Compound; Symmetry; System; experiment; Method; Result
tetragonal BaCrSi2O6; P4/mmm; -; -; r²SCAN+U; energy above the lowest-energy combination of other phases 25 meV per atom
hexagonal GdTa2B6; P6_3/mmc; -; -; r2SCAN; bulk modulus B_0 237 GPa
triclinic RuP3; P-1; temperature: 900, doping: 20; -; r²SCAN's bands with HSE06's correction to the gap (with spin-orbit coupling); computed band gap (+) or band overlap (−) with spin–orbit coupling 1.96 eV
orthorhombic Cs2TlCuF6; Cmmm; -; -; r²SCAN+rVV10; "maximum local magnetic moment 0.74 Bohr magnetons; saturation magnetization 0.00 T; energy of the lowest non-ferromagnetic order relative to the ferromagnetic state -4.8 meV per magnetic atom"
tetragonal LaCeNi4As4; P4/mmm; -; -; r2SCAN; V/N 17.0 A^3/atom
Tl4WO5; Aea2; -; -; r2SCAN; net magnetic moment μ 0.00 Bohr magnetons per atom
tetragonal Ta2NbNi9; I4/mmm; -; -; r2SCAN; net magnetic moment μ 0.00 Bohr magnetons per atom
orthorhombic sodium metaniobate; Pna2_1; -; NaNbO3 (Pbcm): smallest direct gap 4.45 eV (295 K, spectroscopic ellipsometry); HSE06; computed minimum vertical gap between the valence and conduction bands 3.88 eV
FeCo2Ge6; P-3m1; -; -; r2SCAN; ΔE_f 0.06 eV/atom
HgI2; C2/m; -; HgI2 (α, P42/nmc): formation enthalpy -25.2 kcal/mol (298 K); r²SCAN+D4; ΔE_f -0.34 eV/atom
NbPS3; R-3; -; -; r²SCAN+rVV10; ΔE_f -0.61 eV/atom
Rb2HfO3; C2/m; -; -; HSE06; computed minimum vertical gap between the valence and conduction bands 5.06 eV
monoclinic ferrous chromate; P2/c; -; -; r2SCAN; ΔE_f -1.73 eV/atom
orthorhombic Hf2Ti3Ni2Os3 (0 1 0); Immm; spin-paired calculation; -; r2SCAN; surface energy γ 1.73 J/m²
tetragonal Ba2PtH4; I4/mmm; -; -; r2SCAN; V/N 17.5 A^3/atom
orthorhombic barium monoferrite; Ama2; transition: Néel; -; r²SCAN linear response, mean field; mean-field Néel temperature T_N from linear-response theory 1583 K